{"formula": "wurtzite InAs", "xc": "GGA-PBE", "remark": "without LO-TO splitting", "highest zone-center phonon frequency [cm-1]": 203, "expt.": "InAs (P63mc): highest zone-centre phonon 217.2 cm⁻¹ (nanostructure, 78 K, Raman scattering)"}
{"formula": "BaMgS2", "sg": "R-3m", "xc": "GGA-PBEsol", "remark": "without LO-TO splitting", "highest zone-center phonon frequency [cm-1]": 261}
{"formula": "Pb2SeTe", "sg": "R-3m", "case": "(0001) plane strained biaxially by +2%", "xc": "GFN1-xTB (tight binding)", "remark": "without LO-TO splitting", "highest zone-center phonon frequency [cm-1]": 166}
{"formula": "θ-TaN", "sg": "P-6m2", "case": "under uniaxial strain of +3.6% in the [0001] direction", "xc": "GGA-PBE", "remark": "without LO-TO splitting", "highest zone-center phonon frequency [cm-1]": 479}